Calculations on Hf2CS in R-3m, no. 166 with PET-MAD-S 1.6 (machine-learned potential) yield a volume per atom of 15.0 Å³ per atom.

Calculations on PtTeI2 in P2_1/m, no. 11 with r2SCAN+rVV10 yield a lowest ω_opt(Γ) (< 0 if imaginary) of 36.49 cm^-1.

Calculations on CaHgC4N4S4 in I-4 with OFR2 yield an enthalpy of formation of -0.14 eV per atom.

With HSE06 hybrid DFT, we obtain for BeMn4Se2Te3 in Cm, no. 8 (remark: not the ground state; without LO-TO splitting) a highest-frequency Γ mode without LO–TO splitting of 464 cm^-1.

Calculations on BP (boron phosphide) in P-6m2, no. 187 with GFN1-xTB (tight binding) (remark: doubtful: it relaxed to a cell whose proportions differ from the given one's by over 8%) yield a density of states within about 0.2 eV of the Fermi energy of 0.421 states/eV per atom, an avg. Fermi velocity v_F of 10.12 10⁵ m/s and a total energy per atom referenced to the zinc-blende (B3) structure of 1162 meV/atom.

Calculations on LaTiCu2Ga in I-4m2, no. 119 (on the lattice of LaTiIr2Ga) with DFT (PBEsol) yield a ρ_ph(300 K) in the ab plane of 76.39 micro-ohm cm, a phonon-induced electrical resistivity in the c direction at 300 K of 85.98 micro-ohm cm, an electron-phonon mass enhancement parameter λ of 0.368 and a conduction-electron mean free path at 300 K of 3.142 nm.

Calculations on FeIr3 in P4/mmm, no. 123 (+0.75% biaxial strain in the (001) plane) with DFT (PBEsol) yield a density of states within about 0.4 eV of the Fermi energy of 1.092 states/eV per atom, a maximum zone-centre phonon frequency ω_max of the modelled cell of 235.4 cm^-1, a largest local magnetic moment (spin contribution) of 2.357 μ_B, a strain energy per atom of 2.565 meV/atom and an average in-plane normal stress (+ tensile, − compressive) of 3.883 GPa.

Calculations on L12 TiPd3 in Pm-3m, no. 221 (-1.5% biaxial strain in the (111) plane) with MEAM (force field) yield a volume per atom of 14.7 Å³ per atom. Measurements on unstrained TiPd3 (Pm-3m) find a volume of 13.94 Å³/atom (diffraction).